Calculated properties

| formula | space group | system | method | result | expt. |
|---|---|---|---|---|---|
| Ni<sub>6</sub>ZnPb | P-6m2 | - | r²SCAN | unit-cell edge length a 5.229 Å; unit cell dimension c 4.154 Å; theoretical density 10.55 g/cm^3; nearest-neighbor distance averaged over all atoms 2.503 Å | - |
| NaBi<sub>2</sub>TaO<sub>6</sub> | R3 | 46% unlike-species pairs, R3 ordering | HSE06 | total energy minus that of the R3 configuration in which 100% of pairs are unlike 38.29 meV/atom | - |
| ordered In<sub>0.2</sub>Al<sub>0.8</sub>N | Imm2 | - | r²SCAN | theoretical E<sub>g</sub> 2.68 eV | In0.2Al0.8N (alloy, P63mc): band gap 4.24 eV (film, along c, 300 K, spectroscopic ellipsometry) |
| Nb4CrB6 | Cmmm | - | r²SCAN | average volume per atom 10.5 Å³/atom | - |